DFT results

[AM05] Hf2Zr3TaN6 (space group P3m1), -3% biaxial strain in the (0001) plane: density of electronic states g(E) within roughly 0.4 eV on either side of the Fermi level = 0.300 states/eV per atom, energy difference ΔE with respect to the unstrained lattice = 40.44 meV atom⁻¹, average in-plane stress (tensile positive) = -19.92 GPa
[r²SCAN] tetragonal Sc₂CdTe₄ (space group I4̄, tetragonal), uniaxial ε_[001] = -4.5%, ε_⊥ = 0: calculated minimum direct band gap = 2.063 eV
[r²SCAN] ScSbSeTe₂, ultrathin sheet, both in-plane lattice constants changed by +1% (remark: without LO-TO splitting): highest optical phonon frequency at Γ = 245 1/cm
[PBE+D3(BJ)] monoclinic ordered SnS₁.₇₅Se₀.₂₅ (space group Cm, monoclinic), -3% (100) biaxial strain: longest Se–X distance (X = first-shell neighbor) = 2.667 Å, strain perpendicular to the (100) plane = 2.509 %
[PBE] tetragonal CSi₃ (space group P4̄m2, tetragonal), at 6 GPa: lattice constant a = 3.385 Å, length of lattice vector c = 4.966 Å, density = 2.809 g/cc, mean nearest-neighbor separation = 2.035 Å, d_min(Si–first shell) = 1.962 Å, longest Si–X distance (X = first-shell neighbor) = 2.256 Å
[PBEsol] KTiPBr (space group R3m): formation energy per atom = -0.93 eV per atom
[HSE06@PBE] monoclinic LiCsH₄SO₅ (space group Cm, monoclinic): calculated minimum direct band gap = 6.229 eV
[PBEsol] tetragonal ordered W₀.₅Mo₀.₅O₃ (space group P4mm, tetragonal): lowest ω_opt(Γ) (< 0 if imaginary) = -410.3 1/cm
[PBE+U] monoclinic FeMnCoO₄ (space group C2/c, monoclinic): lattice constant a = 8.351 Å, length of lattice vector b = 8.390 Å, length of lattice vector c = 6.058 Å, lattice angle β of the conventional cell = 132.9 deg
[LDA] Al2PAs (space group P3m1): electron band mass = 0.38 m0
[rSCAN] ZrZn2Al (space group P4/mmm): density of electronic states g(E) within roughly 0.2 eV on either side of the Fermi level = 0.302 states/eV per atom, avg. Fermi velocity v_F = 6.582 10⁵ m/s
[rev-vdW-DF2] monoclinic ordered W₀.₂₅Mo₀.₇₅Se₀.₅Te₁.₅ (space group Cm, monoclinic), -0.5% [010] uniaxial strain: longest W–X distance (X = first-shell neighbor) = 2.732 Å, mean transverse strain ε_trans = 0.104 %
[PBEsol] ordered AlSe₀.₅S₀.₅, ultrathin sheet (remark: doubtful): electron affinity χ = 4.10 eV
[HSE06] monoclinic ordered Sn₀.₂₅Si₀.₅Ge₀.₂₅O₂ (space group C2, monoclinic), +1.2% [010] uniaxial strain: calculated electronic band gap = 5.30 eV
[PET-MAD-S 1.6 (machine-learned potential)] monoclinic ordered TiVSi₁.₅Ge₀.₅ (space group Pm, monoclinic) (remark: without LO-TO splitting): highest optical phonon frequency at Γ = 480 1/cm
[LDA] cubic CrMnGe₂ (space group Fm3̄m, cubic): largest on-site spin moment = 1.413 μB
[rev-vdW-DF2] orthorhombic NbBiPb₂O₆ (space group Pmm2, orthorhombic), at 2 GPa: electron band mass = 0.51 m0
[optB88-vdW] hexagonal Ga₂Sr (space group P6/mmm, hexagonal), -1.5% [11̄00] uniaxial strain: lowest ω_opt(Γ) (< 0 if imaginary) = 79.20 1/cm
[HSE06@PBE] tetragonal Ge₂SiN₄ (space group I4̄2d, tetragonal), -0.75% (100) biaxial strain: calculated minimum direct band gap = 4.274 eV
[r2SCAN+rVV10] rhombohedral AlInO₃ (space group R3m, rhombohedral), -3% (112̄0) biaxial strain: electron band mass = 0.29 m0
[r²SCAN] tetragonal MoTaN (space group P4/nmm, tetragonal) (remark: doubtful: it includes the strain energy of another functional's geometry): formation energy per atom = -0.89 eV per atom
[PET-OMat-S (machine-learned potential)] LuRu3B2 (space group P6/mmm), -3% biaxial strain in the (0001) plane: volume per atom = 12.5 Å³ per atom [measured: unstrained LuRu3B2 (P6/mmm): volume 12.88 Å³/atom (diffraction)]
[GFN1-xTB (tight binding)] trigonal ordered W₀.₅Mo₀.₅SSe (space group P3m1, trigonal), +1.2% (0001) biaxial strain: lowest ω_opt(Γ) (< 0 if imaginary) = 21.20 1/cm
[SevenNet-l3i5 (machine-learned potential)] Ni4GeSi3 (space group R3): formation energy per atom = -0.37 eV per atom
[r2SCAN+D3(BJ)] monoclinic PtHfSe₄ (space group P2/m, monoclinic): formation energy per atom = -0.92 eV per atom
[GLLB-SC] TiPbBr₆, ultrathin sheet, +1.6% uniaxial strain along the shortest lattice vector (remark: doubtful): electron band mass = 3.35 m0
[r²SCAN] hexagonal PtSi (space group P6₃/mmc, hexagonal): volume per atom = 15.8 Å³ per atom [measured: PtSi (Pnma): volume 14.79 Å³/atom (diffraction)]
[PBEsol] monoclinic ordered PdTe₀.₅Se₁.₅ (space group P2₁, monoclinic), +0.8% (010) biaxial strain: lattice constant a = 6.307 Å, length of lattice vector b = 6.193 Å, length of lattice vector c = 6.318 Å, density = 7.770 g/cc, mean nearest-neighbor separation = 2.560 Å, d_min(Se–first shell) = 2.516 Å
[PBEsol] trigonal Al₂InScO₆ (space group P3̄m1, trigonal), +2% [112̄0] uniaxial strain: mean transverse strain ε_trans = -0.650 %
[vdW-DF-C09] corundum-type In₂O₃: calculated minimum direct band gap = 1.130 eV [measured: In2O3 (bixbyite, Ia-3): band gap 2.9 eV]
[PBE0@PBE] cubic Zr₂LaNaO₆ (space group Fm3̄m, cubic): calculated electronic band gap = 5.42 eV
[LDA] hexagonal SnS₂ (space group P6₃/mmc, hexagonal): formation energy per atom = -0.21 eV per atom [measured: SnS2 (P-3m1): formation enthalpy -153.6 kJ/mol (298 K)]